Calculated properties

At the DFT-PBEsol level, ilmenite-type MnNiO3 [R-3] shows a lattice parameter a of 4.839 angstrom and a cell parameter along the c axis of 13.35 angstrom. When it is measured, a = 4.905 Å (ilmenite, 298 K). According to DFT-PBEsol, a S-on-P substitution in CoMnP [Pnma] (25% S) has a lattice parameter a of 5.808 angstrom, a b lattice parameter of 3.397 angstrom, a cell parameter along the c axis of 6.573 angstrom, an average distance from the dopant site to its 9 nearest neighbors of 2.328 angstrom and a volumetric strain based on volume per atom of -0.191 %. According to DFT-PBE, ordered BaHf0.5Zr0.5O3 [P4/mmm] has a lattice parameter a of 5.967 angstrom, a cell parameter along the c axis of 4.219 angstrom, a density ρ of 7.080 g/cm³, a ⟨dNN⟩ of 2.283 angstrom and a mean interatomic distance between oxygen and its 2 nearest neighbouring atoms of 2.109 angstrom. At the DFT-PBEsol level, a Br-on-Te substitution (site 1 of 2) in ordered ZnSe0.5Te0.5 [P2] (1 in 6) shows a lattice parameter a of 7.092 angstrom, a b lattice parameter of 4.040 angstrom, a cell parameter along the c axis of 9.434 angstrom, an average distance from the dopant site to its 4 nearest neighbors of 2.889 angstrom and a volumetric strain based on volume per atom of -0.400 %. At the DFT-PBE level, a Cd-on-Ga substitution in ordered Ga0.5Al1.5O3 [R3] (1 in 4) shows a lattice parameter a of 4.913 angstrom, a cell parameter along the c axis of 13.33 angstrom, an average distance from the dopant site to its 6 nearest neighbors of 2.216 angstrom and a volumetric strain based on volume per atom of 2.352 %. At the DFT-PBE level, CaCdF4 [Pmmn] shows a lattice parameter a of 3.878 angstrom, a b lattice parameter of 5.493 angstrom, a cell parameter along the c axis of 7.777 angstrom, a density ρ of 4.581 g/cm³, a ⟨dNN⟩ of 2.375 angstrom and a mean interatomic distance between cadmium and its 8 nearest neighbouring atoms of 2.377 angstrom. At the DFT-PBEsol level, a Hf-on-Ta substitution (6-fold site) in N3NbTa2 [P-62c] (1 in 12) shows a lattice parameter a of 5.192 angstrom, a cell parameter along the c axis of 5.805 angstrom, an average distance from the dopant site to its 6 nearest neighbors of 2.196 angstrom and a volumetric strain based on volume per atom of 0.530 %. At the DFT-r2SCAN level, Al2In2N3P [Pmm2] shows a lattice parameter a of 3.425 angstrom, a b lattice parameter of 3.534 angstrom and a cell parameter along the c axis of 9.849 angstrom. At the DFT-PBE level, a Zr-on-Nb substitution in niobium arsenide [I41md] (25% Zr) shows a lattice parameter a of 3.504 angstrom, a cell parameter along the c axis of 11.99 angstrom, an average distance from the dopant site to its 6 nearest neighbors of 2.692 angstrom and a volumetric strain based on volume per atom of 3.885 %. According to DFT-PBEsol, Mg substituting for In (next to 4 As) in In2Ga4As5Sb [Cm] (25% Mg) has a lattice parameter a of 15.42 angstrom, a b lattice parameter of 4.051 angstrom, a cell parameter along the c axis of 10.03 angstrom, an average distance from the dopant site to its 4 nearest neighbors of 2.571 angstrom and a volumetric strain based on volume per atom of -1.206 %. At the DFT-PBEsol level, InN6Sc5 [C2/m] shows a lattice parameter a of 10.54 angstrom, a b lattice parameter of 3.192 angstrom and a cell parameter along the c axis of 9.018 angstrom. At the DFT-PBEsol level, a sheet of Zr4S4Te3Se (remark: doubtful: the k-mesh, or the interpolation on it, may be too coarse) shows a lattice parameter a of 3.699 angstrom, a b lattice parameter of 6.429 angstrom and a thickness t measured between outermost atomic centres of 3.333 angstrom. According to DFT-PBEsol, CGeSi2 [Pmn21] has a lattice parameter a of 3.261 angstrom, a b lattice parameter of 6.460 angstrom, a cell parameter along the c axis of 5.567 angstrom, a density ρ of 3.988 g/cm³, a ⟨dNN⟩ of 2.029 angstrom and a shortest interatomic contact of 1.922 angstrom. At the rev-vdW-DF2 level, a Sn-on-Bi substitution in matlockite-type bismuth oxyiodide (1 in 8) shows a lattice parameter a of 3.999 angstrom, a cell parameter along the c axis of 9.207 angstrom, an average distance from the dopant site to its 4 nearest neighbors of 2.258 angstrom and a volumetric strain based on volume per atom of -0.725 %. According to DFT-PBEsol, a N-on-O substitution (next to 1 Si and 1 Ti) in titanium orthosilicate [P321] (12.5% N) has a lattice parameter a of 5.323 angstrom, a cell parameter along the c axis of 9.426 angstrom, an average distance from the dopant site to its 2 nearest neighbors of 1.791 angstrom and a volumetric strain based on volume per atom of 3.237 %. At the DFT-r2SCAN level, ordered Sc0.6Al0.4N [C2/m] shows a lattice parameter a of 10.19 angstrom, a b lattice parameter of 3.080 angstrom and a cell parameter along the c axis of 7.529 angstrom. At the DFT-r2SCAN level, orthorhombic magnesium silicon nitride shows a lattice parameter a of 5.269 angstrom, a b lattice parameter of 6.447 angstrom, a cell parameter along the c axis of 4.982 angstrom, a density ρ of 3.156 g/cm³, a ⟨dNN⟩ of 1.821 angstrom and a shortest interatomic contact of 1.732 angstrom. Experimentally, it has a = 5.272, b = 6.473, c = 4.986 Å (300 K, time-of-flight neutron powder diffraction, on the paper's own axes) and a density of 3.12 g/cm³ (X-ray density, X-ray powder diffraction). At the DFT-r2SCAN level, AlB2-type TaB2 [P6/mmm] shows a lattice parameter a of 3.092 angstrom and a cell parameter along the c axis of 3.313 angstrom. Experiment gives it a = 3.098, c = 3.227 Å. According to PBE+D3(BJ), a Br-on-I substitution in lutetium oxyiodide [P4/nmm] (1 in 8) has a lattice parameter a of 3.842 angstrom, a cell parameter along the c axis of 9.030 angstrom, an average distance from the dopant site to its 17 nearest neighbors of 3.674 angstrom and a volumetric strain based on volume per atom of -1.146 %. At the DFT-r2SCAN level, Bi substituting for Se (next to 1 Cd and 3 Hg) in CdHgSe2 [Pmn21] (6.25% Bi) shows a lattice parameter a of 4.355 angstrom, a b lattice parameter of 8.732 angstrom, a cell parameter along the c axis of 6.255 angstrom, an average distance from the dopant site to its 4 nearest neighbors of 2.811 angstrom and a volumetric strain based on volume per atom of 1.516 %. At the DFT-r2SCAN level, an Al-on-Ge substitution in GeSiTi [Imm2] (11.1% Al) shows a lattice parameter a of 3.026 angstrom, a b lattice parameter of 3.468 angstrom, a cell parameter along the c axis of 8.587 angstrom, an average distance from the dopant site to its 12 nearest neighbors of 2.772 angstrom and a volumetric strain based on volume per atom of 0.237 %. According to rev-vdW-DF2, an In-on-W substitution in PtS3TeW [P3m1] (1 in 4) has a lattice parameter a of 3.467 angstrom, a cell parameter along the c axis of 12.01 angstrom, an average distance from the dopant site to its 6 nearest neighbors of 2.780 angstrom and a volumetric strain based on volume per atom of 2.130 %. At the DFT-PBE level, a Ti-on-Nb substitution in diniobium carbide [P-3m1] (1 in 18) shows a lattice parameter a of 3.130 angstrom, a cell parameter along the c axis of 4.981 angstrom, an average distance from the dopant site to its 3 nearest neighbors of 2.172 angstrom and a volumetric strain based on volume per atom of -0.407 %. At the DFT-PBEsol level, MgZnSiO4 [Imma] shows a lattice parameter a of 5.704 angstrom, a b lattice parameter of 5.786 angstrom, a cell parameter along the c axis of 8.112 angstrom, a density ρ of 4.510 g/cm³, a ⟨dNN⟩ of 1.786 angstrom and a mean interatomic distance between silicon and its 4 nearest neighbouring atoms of 1.670 angstrom. At the DFT-PBEsol level, HfW2NbO8 [P2/m] shows a lattice parameter a of 4.920 angstrom, a b lattice parameter of 2.879 angstrom and a cell parameter along the c axis of 9.834 angstrom. At the DFT-PBEsol level, ordered Ba0.2Sr0.8O [Immm] shows a lattice parameter a of 3.668 angstrom, a b lattice parameter of 5.215 angstrom, a cell parameter along the c axis of 18.45 angstrom, a density ρ of 5.343 g/cm³, a ⟨dNN⟩ of 2.545 angstrom and a shortest interatomic contact of 2.520 angstrom. At the DFT-PBE level, As3Ga7PSb3 [P1] shows a lattice parameter a of 7.222 angstrom, a b lattice parameter of 7.229 angstrom and a cell parameter along the c axis of 7.234 angstrom. According to DFT-PBE, MnO2Zn [P1] has a lattice parameter a of 3.253 angstrom, a b lattice parameter of 5.801 angstrom and a cell parameter along the c axis of 6.224 angstrom. According to DFT-r2SCAN, C substituting for As (site 5 of 6) in InGa2As3 [P3m1] (1 in 18) has a lattice parameter a of 4.049 angstrom, a cell parameter along the c axis of 20.16 angstrom, an average distance from the dopant site to its 4 nearest neighbors of 2.140 angstrom and a volumetric strain based on volume per atom of -3.163 %. According to DFT-PBE, In substituting for Au in hcp Au [P63/mmc] (1 in 36) has a lattice parameter a of 2.909 angstrom, a cell parameter along the c axis of 4.929 angstrom, an average distance from the dopant site to its 12 nearest neighbors of 2.957 angstrom and a volumetric strain based on volume per atom of 0.516 %. According to DFT-PBEsol, an Al-on-Bi substitution in Ba3BiN [P63/mmc] (16.7% Al) has a lattice parameter a of 7.598 angstrom, a cell parameter along the c axis of 6.651 angstrom, an average distance from the dopant site to its 12 nearest neighbors of 3.933 angstrom and a volumetric strain based on volume per atom of 0.239 %. According to DFT-PBEsol, CsReN2F2 [C2/c] has a lattice parameter a of 9.227 angstrom, a b lattice parameter of 7.949 angstrom, a cell parameter along the c axis of 6.494 angstrom, a density ρ of 5.726 g/cm³, a ⟨dNN⟩ of 2.006 angstrom and a lattice parameter β (conventional cell) of 110.3 degrees.